First-principles data

- ZrPtS$_{4}$, free-standing 2D crystal, in-plane uniaxial ε = -1%, ⊥ shortest lattice translation: HSE06@PBE electron affinity 4.88 eV
- KNaCr2F8 (Immm): PBEsol (remark: doubtful) hole mass (harmonic mean over directions) 8.043 m_e
- Al2PAs (R3m), +2.4% biaxial strain in the (0001) plane: PBEsol lattice constant a 4.036 Å, lattice constant c 19.07 Å, density 2.960 g/cm³, mean distance to the nearest neighbour 2.411 Å, shortest distance from Al to its first shell of neighbours 2.373 Å, longest distance from Al to its first shell of neighbours 2.468 Å
- InAl$_{2}$ (I4/mmm), at a pressure of 4 GPa: PBEsol (remark: doubtful) mean Fermi velocity 11.69 10⁵ m/s
- TiMoN$_{2}$ (P-6m2), ε$_{biax}$ = +1.6% in the (0001) plane: PBEsol volume 9.9 Å³ per atom
- monoclinic hafnium(IV) oxide: PBEsol computed smallest direct gap 4.041 eV; vs lab value: smallest direct gap 5.61 eV (monoclinic, powder, 300 K, diffuse reflectance)
- ordered PdGe$_{0.4}$Si$_{0.6}$ (C2/m), at a pressure of 6 GPa: PBE (remark: doubtful: the average over energy may be far from the value at the Fermi level itself, and can even change the other way) density of states within about 0.2 eV of the Fermi level 0.322 states/eV per atom
- CoFe$_{2}$ (Fmmm), ε$_{biax}$ = -1% in the (001) plane: PBE longest distance from Fe to its first shell of neighbours 2.482 Å, strain normal to the (001) plane 0.675 %